Calculations on rock-salt HfN [Fm-3m] ([001], [110] shear strain component = +1.8%) with MS2 yield a density of electronic states g(E) within roughly 0.2 eV on either side of the Fermi level of 0.293 states/eV per atom, an average Fermi velocity of 11.14 10⁵ m/s, an elastic strain energy of 1.495 meV per atom and a stress in shear of 2.264 GPa. With DFT-PBEsol, we obtain for Na2NiZnO4 [P2/m] (+1.2% uniaxial strain along [100]) (remark: without LO-TO splitting) a maximum zone-center phonon frequency (no LO-TO splitting) of 536 cm⁻¹. Calculations on the Ca-Zn-In compound Ca4ZnIn [P4/mmm] with DFT-r2SCAN yield a computed band gap Eg of 0.00 eV. Calculations on the Hf-V-Rh compound HfV2Rh9 [P-3m1] with HISS yield a density of electronic states g(E) within roughly 0.4 eV on either side of the Fermi level of 0.373 states/eV per atom and a mixing energy relative to VRh3 and HfRh3 in the Pm-3m structure of 14.50 meV per atom. Calculations on the Hf-Rh-In compound Hf4RhIn [P4/mmm] (under biaxial strain of +1.2% in the (001) plane) with r²SCAN+rVV10 yield a density of electronic states g(E) within roughly 0.2 eV on either side of the Fermi level of 0.599 states/eV per atom. Calculations on the copper hafnium arsenide CuHf2As3 [P-4m2] (in the unit cell of CuHf2Sb3) with DFT-PBEsol yield a density of electronic states g(E) within roughly 0.2 eV on either side of the Fermi level of 0.436 states/eV per atom. Calculations on SbScSe2Te [Cm] with r²SCAN+D3(BJ) yield a computed band gap Eg of 0.80 eV. With TPSSh, we obtain for Na2SrGeBr6 [R3] (in the unit cell of Na2SrSnBr6) a computed band gap Eg of 4.37 eV. Calculations on MgHgZnSe3 [Cm] with PET-OMAD-S (machine-learned potential) yield a ΔEf of -0.68 eV per atom. Calculations on ordered Sb2Te2Se0.5S0.5 [P2/m] with r²SCAN+D3(BJ) (remark: doubtful: the gap is so narrow that the bands may be inverted) yield an orientationally averaged effective hole mass (harmonic average) of 0.097 m0. With DFT-HSE06, we obtain for Sn3Se2I2 [C2/m] an average bond length from Se to its 5 closest atoms of 2.957 Å. With DFT-r2SCAN, we obtain for the strontium thallium indium bromide Sr2TlInBr6 [R3] an εs of 11.3. Calculations on the potassium barium tantalum oxide K2BaTa2O7 [I4/mmm] (in the unit cell of K2SrTa2O7) with DFT-PBEsol (remark: without LO-TO splitting) yield a maximum zone-center phonon frequency (no LO-TO splitting) of 809 cm⁻¹. Calculations on the yttrium nickel antimonide YNiSb [P63/mmc] (in the unit cell of YNiAs) with DFT-r2SCAN yield a mean nearest-neighbour distance of 2.556 Å and an average distance from the Sb site to its 3 nearest neighbors of 2.320 Å. With SCAN+rVV10, we obtain for Ru4Al3Si [Pmmm] a computed band gap Eg of 0.00 eV. With DFT-HSE06, we obtain for the Ir-Ga-Al compound Ir3Ga2Al [P4/mmm] a density of electronic states g(E) within roughly 0.2 eV on either side of the Fermi level of 0.180 states/eV per atom, a GH of 96.75 GPa, a modulus of elasticity (Hill average) of 257.2 GPa, an elastic stiffness c11 of 393.5 GPa, an elastic stiffness c12 of 178.1 GPa and an elastic stiffness c13 of 187.5 GPa. With DFT-r2SCAN, we obtain for alpha-PbO2 [Pbcn] (+1% axial strain along [100] at fixed cross-section) an elastic strain energy of 0.840 meV per atom and a uniaxial stress (tension positive) of 1.948 GPa. Calculations on V2CSe2 [R-3m] with r²SCAN+D3(BJ) yield a min. optical phonon freq. at Γ (imag. as negative) of 111.0 cm⁻¹. Calculations on Cu2AlBS4 [I-4] (+1.6% (001) biaxial strain, out-of-plane dimension fixed) with DFT-PBEsol yield a computed band gap Eg of 1.78 eV. With DFT-r2SCAN, we obtain for the Ta-Mo-W compound TaMoW3 [I4mm] a ρ(300 K) of 4.4 micro-ohm cm. Calculations on AgAlTe2 [Pmn21] (+1.6% biaxial strain in the (100) plane) with rev-vdW-DF2 yield a density of electronic states g(E) within roughly 0.2 eV on either side of the Fermi level of 0.034 states/eV per atom, an elastic strain energy of 3.291 meV per atom and a mean in-plane normal stress in the tension-positive convention of 1.024 GPa. With DFT (LDA), we obtain for Pb3CdS2Se2 [R3m] a computed band gap Eg of 0.26 eV. Calculations on ilmenite-type MgGeO3 (uniaxial strain ∥ [0001]: -3%) with AM05 yield an elastic strain energy of 7.767 meV per atom and a uniaxial stress (tension positive) of -8.090 GPa. Calculations on the strontium zinc oxide SrZnO2 [R-3m] with PBEsol+U yield an electron band mass of 0.48 m0. Calculations on BaGe2P2 [C2/m] with SCAN+rVV10 yield a mean atomic volume of 23.2 Å³ per atom. Experiment gives BaGe2P2 (P42mc) a volume of 24.66 Å³/atom (diffraction). With DD-r²SCANH, we obtain for CdHfO3 [R3c] a computed band gap Eg of 4.93 eV. Calculations on In5N2P2Sb [R3m] with PET-OMat-S (machine-learned potential) yield a B0 of 60 GPa. Calculations on SrSnSSe [Pmm2] with DFT-HSE06 yield a computed Eg (direct) of 0.653 eV. Calculations on InGa2P3 [I-4m2] with DFT-HSE06 yield a computed band gap Eg of 2.05 eV. Calculations on the Zr-Rh-Au compound ZrRhAu2 [P4/mmm] with BEEF-vdW yield a mean atomic volume of 17.9 Å³ per atom. Calculations on MoSiGe [P3212] with HISS yield a mean atomic volume of 13.8 Å³ per atom. With PET-OMat-S (machine-learned potential), we obtain for Mg2ZrRh4In [P4/mmm] (remark: without LO-TO splitting) a maximum zone-center phonon frequency (no LO-TO splitting) of 303 cm⁻¹.